Computed values

compound; symmetry; case; theory; remark; calculated band gap [eV]; experimental value
copper(I) bromide; P4/nmm, #129; lattice parameters set to CuI values; HSE; -; 1.75; unstrained CuBr (cubic (Td), F-43m): band gap 3.08 eV (single crystal, direct)
NbBiLi2O6; R-3, #148; under 4 GPa pressure; HSE06@PBE; -; 2.93; -
Al2InP3; Imm2, #44; lattice parameters set to InAl2As3 values; PBE+D3; -; 1.21; -
cubic cesium lead iodide; -; -; GGA-PBEsol; -; 1.40; -
gallium telluride; -; free-standing 2D crystal; DFT-LDA; -; 1.47; -
Ge4S3Se; -; sheet, on the lattice of Sn4S3Se; HSE; -; 1.90; -
ordered Sn1.5GeSi0.5N4; Pm, #6; +1.5% strain along [100], no Poisson relaxation; HSE06@PBE; -; 1.91; -
InScO3; R32; -; rSCAN; -; 3.50; -
1T-TaSe2; P-3m1; -0.75% biaxial strain in the (0001) plane; PBE+D3(BJ); -; 0.00; unstrained TaSe2 (P63/mmc): band gap 0 eV (a metal, no gap)
ordered Sn0.5Ge0.5Sb2Te4; -; free-standing 2D crystal, +0.8% in-plane uniaxial strain perpendicular to the shortest lattice vector; HSE; doubtful: the k-points may have missed a band edge, or a crossing of bands; 0.32; -
HgCd2Te3; I-4m2, #119; -; r²SCAN; -; 0.62; -
MgSnO2; P4mm, #99; under 4 GPa pressure; PBE0@PBE; -; 2.46; -